r²SCAN run on monoclinic potassium tungstate [C2/m] finished: calculated energy gap = 5.2 eV
PBE run on orthorhombic cobalt monophosphide [Pnma] finished: site-resolved spin magnetic moment of Co = 0.00 μ_B
HSE06 run on matlockite-type strontium fluorochloride [P4/nmm] finished: c33 = 68.0 GPa, c44 = 26.3 GPa, c66 = 28.1 GPa [experiment: C33 76.8 GPa (ultrasonic and Brillouin scattering), C44 28.7 GPa (ultrasonic and Brillouin scattering), C66 31.5 GPa (ultrasonic and Brillouin scattering)]
r²SCAN run on α-tin selenide finished: static k value = 25 [experiment: static permittivity 45 (orthorhombic, distorted NaCl)]
BEEF-vdW run on tetragonal holmium phosphate [I41/amd] finished: cell parameter a = 6.956 Å, lattice parameter c = 6.054 Å [experiment: a = 6.892, c = 6.034 Å (powder X-ray diffraction)]
revPBE+D3 run on triclinic AlHLiO5P [P-1] finished: volume = 9 A^3/atom [experiment: volume 8.90 Å³/atom (diffraction)]
r²SCAN+D4 run on alpha-BiB3O6 [C2] finished: bulk elastic modulus = 54 GPa [experiment: bulk modulus 38 GPa (high-pressure powder XRD)]
PBE0 run on Zn3In2S6 [P3m1] finished: cell parameter a = 3.893 Å, lattice parameter c = 18.203 Å [experiment: a = 3.87, c = 18.9 Å (X-ray diffraction)]
PBE0 run on marcasite-type chromium diantimonide finished: site-resolved spin magnetic moment of Cr = 3.42 μ_B [experiment: ordered moment 1.9 μB (orthorhombic marcasite, for Cr, neutron diffraction)]
revPBE run on CsCdAuS2 [Cmme] finished: volume = 32 A^3/atom [experiment: volume 27.93 Å³/atom (diffraction)]
optB86b-vdW run on Eu2O2(SO4) [C2/c] finished: site-resolved spin magnetic moment of Eu = 6.04 μ_B, site-resolved spin magnetic moment of O = 0.25 μ_B
revTPSS run on orthorhombic mercuric chloride [Pnma] (remark: it relaxed far from the starting structure) finished: cell parameter a = 17.376 Å, lattice parameter b = 6.391 Å, lattice parameter c = 4.047 Å [experiment: a = 12.776, b = 5.986, c = 4.333 Å (on the paper's own axes)]
BLYP run on cubic praseodymium iron phosphide PrFe4P12 [Im-3] finished: bulk elastic modulus = 126 GPa
LAK run on orthorhombic silver iodate [Pca21] finished: volume = 17 A^3/atom [experiment: volume 15.94 Å³/atom (diffraction)]
vdW-DF2 run on Ta4AlC3 [P63/mmc] finished: volume = 14 A^3/atom [experiment: volume 12.64 Å³/atom (293 K, diffraction)]
r²SCAN+rVV10 run on monoclinic B11Li6O22Rb5 [C2] finished: cell parameter a = 11.535 Å, lattice parameter b = 7.093 Å, lattice parameter c = 13.607 Å, unit-cell angle β = 106.34 deg
r²SCAN run on perovskite potassium copper fluoride [I4/mcm] (remark: in its own antiferromagnetic order) finished: magnetization M = 0.0 μB per atom
rVV10 run on BaCrO4 [Pnma] finished: volume = 16 A^3/atom [experiment: volume 15.38 Å³/atom (diffraction)]
PBE run on SrZrO3 [Pnma] finished: calculated smallest direct band-gap energy Eg,dir = 3.75 eV
HSEsol run on zircon terbium vanadate finished: orientation-averaged shear modulus G = 54.9 GPa, isotropic Young's modulus = 147 GPa, Poisson's ratio (polycrystalline average) = 0.336, c11 = 270 GPa, c12 = 50.5 GPa, c13 = 93.1 GPa [experiment: C11 240 GPa, C12 55 GPa]
revPBE run on C14 HfMn2 [P63/mmc] (remark: in its own antiferromagnetic order) finished: magnetization M = 0.0 μB per atom
revPBE run on rock-salt europium monoxide finished: cell parameter a = 5.115 Å [experiment: a = 5.14 Å (fcc)]
RPBE run on orthorhombic La4310 [Cmce] finished: site-resolved spin magnetic moment of Ni = 1.11 μ_B
LDA run on monoclinic manganese metasilicate [P21/c] finished: orientation-averaged shear modulus G = 38.2 GPa, isotropic Young's modulus = 100 GPa, Poisson's ratio (polycrystalline average) = 0.310, c11 = 127 GPa, c12 = 54.2 GPa, c13 = 70.1 GPa